{"compound": "Pt2GeSi", "space_group": "Pmc21", "method": "DFT (PBE)", "lattice constant a [Å]": 3.701, "lattice constant b [Å]": 6.081, "lattice constant c [Å]": 5.741, "density [g/cm³]": 12.62, "mean distance to the nearest neighbour [Å]": 2.450}
{"compound": "FeCoPtNi", "space_group": "Pmmm", "method": "DFT (PBEsol)", "net magnetic moment [μB/atom]": 1.37, "measured": "Fe0.25Co0.25Ni0.25Pt0.25 (alloy, Fm-3m): saturation moment per atom 1.464 μB (magnetization isotherm at 50 K)"}
{"compound": "CdZnO2", "space_group": "P3m1", "system": "+1.5% isotropic strain within the (0001) plane", "method": "SevenNet-0+D3(BJ) (machine-learned potential)", "energy relative to the unstrained cell [meV/atom]": 2.658, "mean in-plane stress, positive in tension [GPa]": 1.977}
{"compound": "NaLiS2", "space_group": "P-6m2", "method": "PW91", "remark": "doubtful: it includes the strain energy of another functional's geometry", "formation energy [eV/atom]": -0.88}
{"compound": "In7P3Sb4", "space_group": "R3m", "method": "PW91", "remark": "doubtful: it includes the strain energy of another functional's geometry", "formation energy [eV/atom]": -0.12}
{"compound": "NiCu7In4", "space_group": "P-3m1", "method": "DFT (r2SCAN)", "volume [Å³/atom]": 14.6}
{"compound": "Ga4NPAs2", "space_group": "I-4", "system": "+2% isotropic strain within the (001) plane", "method": "DFT (PBEsol)", "volume [Å³/atom]": 18.9}
{"compound": "MnP-type NiSi", "space_group": "Pnma", "system": "+0.5% uniaxial strain along [010]", "method": "DFT (PBE)", "longest distance from Ni to its first shell of neighbours [Å]": 2.700, "mean transverse strain [%]": -0.207}
{"compound": "Sr5Mn5O14", "space_group": "P-3m1", "method": "PBE+U", "volume [Å³/atom]": 13.5}
{"compound": "W3TiS6Se2", "space_group": "P3m1", "method": "PBE+D3(BJ)", "density [g/cm³]": 7.242, "mean distance to the nearest neighbour [Å]": 2.431, "lattice constant a [Å]": 3.217, "lattice constant c [Å]": 24.29, "mean distance from the Ti site to its 6 nearest neighbours [Å]": 2.403}
{"compound": "PbSiBi2", "space_group": "R3m", "method": "PET-MAD-S 1.6 (machine-learned potential)", "bulk modulus [GPa]": 31}
{"compound": "GeSi5C6", "space_group": "P3m1", "system": "cell parameters taken from SnSi5C6", "method": "HSE06@PBE", "calculated smallest direct gap [eV]": 4.081}
{"compound": "α-Zn3V2O8", "system": "+2.4% isotropic strain within the (100) plane", "method": "SevenNet-0+D3(BJ) (machine-learned potential)", "energy relative to the unstrained cell [meV/atom]": 7.642, "mean in-plane stress, positive in tension [GPa]": 4.477}
{"compound": "dhcp Al", "space_group": "P63/mmc", "method": "SevenNet-0 (machine-learned potential)", "elastic constant C44 [GPa]": 21.96, "Poisson's ratio (Hill average)": 0.369, "longitudinal speed of sound in a polycrystal [km/s]": 6.335, "transverse speed of sound in a polycrystal [km/s]": 2.885, "elastic Debye temperature [K]": 380.6, "measured": "Al (Fm-3m): Poisson's ratio 0.35 (293 K), longitudinal speed of sound 6.42 km/s (polycrystal, 295 K), transverse speed of sound 3.1 km/s (torsion wave in bar); Al (fcc, Fm-3m): Debye temperature 420 K (approximate)"}
{"compound": "In2ClI", "space_group": "Amm2", "system": "+3.6% isotropic strain within the (001) plane", "method": "rVV10", "volume [Å³/atom]": 36.2}
{"compound": "RuSe2", "space_group": "P63/mmc", "method": "PBE+D3(BJ)", "volume [Å³/atom]": 19.5, "measured": "RuSe2 (Pa-3): volume 17.41 Å³/atom (diffraction)"}